Compound; Symmetry; System; Method; Calculated bandgap energy [eV]; measured
MoSeTe; C2/m; -; rev-vdW-DF2; 0.67; -
ordered Mg0.5Zn0.5O; Cmmm, orthorhombic; -; GW (G0W0@PBEsol); 3.71; Mg0.5Zn0.5O (alloy, P63mc): band gap 4.5 eV (film)
SnSeS; Imma; (110) surface, 5.3 Å film; revPBE+D3(BJ); 1.02; SnSeS (alloy, P-3m1): band gap 1.59 eV (nanostructure, diffuse reflectance)
AgCuClBr (11-20); P3m1, trigonal; 7.9 Å slab; GGA-PBEsol; 1.10; -
PbCdHgSeTe2; Cm, monoclinic; -; PBE0; 1.96; -
Na2TaNbO6; P4/m, tetragonal; -; HSE06@PBE; 3.76; -
β-trisilicon tetranitride (0001); -; 7.3 Å slab; HSE06@PBE; 3.35; bulk Si3N4 (amorphous): band gap 5.0 eV (stoichiometric)
VCoSi; F-43m; (110) surface, 9.6 Å film; GGA-PBEsol; 0.00; -